K3NiO2 (P42/mnm) was studied in PET-OMat-S (machine-learned potential), where its volume equals 22.0 Å³ per atom. Experiment gives K3NiO2 (P41212) a volume of 21.34 Å³/atom (diffraction).
Within SevenNet-l3i5 (machine-learned potential), Au3Ag4Zn2In3 intermetallic (P3m1, no. 156) is found to have a volume of 19.4 Å³ per atom.
titanium tin telluride (TiSn2Te6) (R-3, no. 148) was studied in rev-vdW-DF2, where its volume equals 30.2 Å³ per atom.
Na2Hg2CaBi2 intermetallic (R-3m, no. 166) was studied in optB88-vdW, where its volume equals 30.3 Å³ per atom.
Sc2Zr3N4 (P-3m1) was studied in vdW-DF3-opt1, where its volume equals 12.9 Å³ per atom.
Within DFT-PBEsol, Ag4CuAuNb2Te8 (I-4m2, no. 119) (at 1.5 GPa) is found to have a volume of 28.2 Å³ per atom.
Ta2Cr3Ru (R-3m) was studied in MACE-MPA-0 (machine-learned potential), where its volume equals 14.2 Å³ per atom.
potassium acid fluoride (P63/mmc, no. 194) was studied in DFT-PBEsol, where its volume equals 17.0 Å³ per atom. Experiment gives KHF2 (I4/mcm) a volume of 13.68 Å³/atom (diffraction).
Sr4Zn3Ga (Pmm2) was studied in DFT-PBEsol, where its volume equals 30.0 Å³ per atom.
Hf4WN4 (I4/m) was studied in DFT-r2SCAN, where its volume equals 12.2 Å³ per atom.
Within EAM (force field), Co3PtCu4 intermetallic (P2/m, no. 10) (+0.8% biaxial strain in the (001) plane) is found to have a volume of 11.7 Å³ per atom.
B2 VRu was studied in CHGNet 0.3.0 (machine-learned potential), where its volume equals 13.7 Å³ per atom. Experimentally, it has a volume of 13.50 Å³/atom (diffraction).
Ca3Lu3As2PS3 (Cm, no. 8) was studied in r2SCAN+D3(BJ), where its volume equals 22.6 Å³ per atom.
Within MACE-MPA-0 (machine-learned potential), hcp cobalt metal (-0.8% uniaxial strain along [1-100]) is found to have a volume of 10.8 Å³ per atom. As measured, unstrained Co (P63/mmc) has a volume of 11.07 Å³/atom (diffraction).
CuAlTe2 (I-42d) was studied in PET-OMat-S (machine-learned potential), where its volume equals 28.0 Å³ per atom.
Within DFT-PBEsol, V3Cr5 intermetallic (P4/mmm, no. 123) (-1% biaxial strain in the (110) plane) is found to have a volume of 11.7 Å³ per atom.
Within SevenNet-0 (machine-learned potential), NaCl-type indium monoarsenide (at 3 GPa) is found to have a volume of 22.7 Å³ per atom. Experimentally, InAs (F-43m) at ambient pressure has a volume of 27.79 Å³/atom (diffraction).
Within PET-OMat-S (machine-learned potential), CaMg2AsSb (P3m1, no. 156) is found to have a volume of 26.3 Å³ per atom.
Within DFT-PBEsol, ZrNbCAs (P-3m1, no. 164) (+1.2% biaxial strain in the (10-10) plane) is found to have a volume of 15.1 Å³ per atom.
CaMg2Co intermetallic (Cmcm, no. 63) was studied in DFT-r2SCAN, where its volume equals 21.5 Å³ per atom.
WRhNi2 intermetallic (I4/mmm, no. 139) (-1% biaxial strain in the (100) plane) was studied in DFT-PBEsol, where its volume equals 12.3 Å³ per atom.
Within PET-OMAD-S (machine-learned potential), InGa4P2N2Sb (Cm, no. 8) (at 5 GPa) is found to have a volume of 17.4 Å³ per atom.
C6H18Cr2N12 (R-3, no. 148) (at 1 GPa) was studied in rVV10, where its volume equals 9.7 Å³ per atom.
Within PET-MAD-S 1.6 (machine-learned potential), Sr6AsP2At3 (C2/c) is found to have a volume of 37.2 Å³ per atom.